We ran r2SCAN+SOC on K2SeI4 in I4/mmm (+1.12% shear strain between [001] and [110]) and found that its theoretical lowest direct bandgap is 1.677 eV.

When Cs4TlI4Cl in I4, No. 79 (+1.6% [100] uniaxial strain, lateral dimensions fixed) is calculated with DFT (r2SCAN) (remark: without LO-TO splitting), the highest-frequency Γ mode without LO–TO splitting is 106 cm⁻¹.

When Ga2Y3N5 in R3m, No. 160 is calculated with r2SCAN+D3(BJ)-ATM, the theoretical band gap Eg is 1.29 eV.

When Hg2SnPbAs4 in I-42m, No. 121 is calculated with DFT (r2SCAN), the theoretical density is 7.263 g/cm3, the average nearest-neighbour interatomic distance is 2.657 angstrom, the a-axis lattice constant is 6.161 angstrom, the unit-cell parameter c is 12.37 angstrom and the average of the 4 shortest interatomic distances from the Pb site is 2.757 angstrom.

We ran B1WC on Mg2Zn2S3Se in R3m and found that its theoretical band gap Eg is 2.84 eV.

When BaFeSeO6 in P312, No. 149 is calculated with DFT (PBEsol), the C44 is 38.51 GPa, the maximum atom-resolved spin moment is 1.609 μ_B, the isotropic Poisson ratio (VRH) is 0.308, the longitudinal acoustic velocity (polycrystalline average) is 5.866 km/s, the polycrystalline shear wave velocity is 3.089 km/s and the elastic-constant Debye temperature TD is 433.8 K.

We ran DFT (r2SCAN) on Ba2TiPtO6 in Fm-3m (remark: without LO-TO splitting) and found that its highest-frequency Γ mode without LO–TO splitting is 749 cm⁻¹.

We ran DFT (PBEsol) on TaV2Mo5 in I4/mmm, No. 139 and found that its minimum optical phonon frequency ω_min at the Γ point (imaginary modes negative) is 145.6 cm⁻¹.

We ran DFT (r2SCAN) on ferroelectric orthorhombic hafnium dioxide (remark: without LO-TO splitting) and found that its highest-frequency Γ mode without LO–TO splitting is 753 cm⁻¹. In experiments on HfO2 (P21/c), the highest zone-centre phonon is 773 cm⁻¹ (Raman scattering).

When MgY2Rh2 in Immm, No. 71 (P = 1.5 GPa) is calculated with PBEsol+DMFT, the theoretical band gap Eg is 0.00 eV.

When Ti2V2C3N in Cmmm, No. 65 is calculated with hybrid DFT (HSE06), the theoretical band gap Eg is 0.00 eV.

When Hg7Cu in Fmmm is calculated with SCAN+rVV10, the density of states within about 0.2 eV of the Fermi energy is 0.342 states/eV per atom.